With RPBE, we obtain for tetragonal ordered Sc₀.₅In₀.₅N (P4/mmm) a bulk modulus B of 169 GPa.
With DFT (PBE), we obtain for hexagonal AlGaIn₂O₆ (P6̄m2) a bulk modulus B of 175 GPa.
With DFT (PBEsol), we obtain for Cd2SSe (P3m1) (on the lattice of Hg2SSe) a bulk modulus B of 49 GPa.
With PET-OMAD-S (machine-learned potential), we obtain for tetragonal Cd₃S₂Te (I4̄m2) a bulk modulus B of 52 GPa.
With SevenNet-l3i5 (machine-learned potential), we obtain for CuAu-ordered InGaP2 (P-4m2) a bulk modulus B of 63 GPa.
Calculations on 2H-ScCuO₂ (P6₃/mmc) with DFT-LDA yield a bulk modulus B of 162 GPa.
With DFT-LDA, we obtain for δ-TiN a bulk modulus B of 324 GPa. Experiment gives it a bulk modulus of 277 GPa.
With DFT (PBEsol), we obtain for cubic TaO (Pm3̄m) a bulk modulus B of 284 GPa.
With CHGNet 0.3.0 (machine-learned potential), we obtain for rhombohedral Ti₂MgNiO₆ (R3) a bulk modulus B of 144 GPa.
With DFT-LDA, we obtain for NbN (I41md) a bulk modulus B of 355 GPa. Measurements on NbN (hexagonal epsilon-NbN, P63/mmc) find a bulk modulus of 360 GPa (powder, synchrotron XRD in diamond-anvil cell).
Calculations on hexagonal WSe₂ (P6₃/mmc) (at the lattice parameters of WS₂) with rev-vdW-DF2 yield a bulk modulus B of 116 GPa. Experiment gives unstrained WSe2 (P63/mmc) a bulk modulus of 72 GPa.
Calculations on cubic perovskite TiCaO₃ with PW91 yield a bulk modulus B of 186 GPa. In experiments on TiCaO3 (Pnma), the bulk modulus is 179 GPa.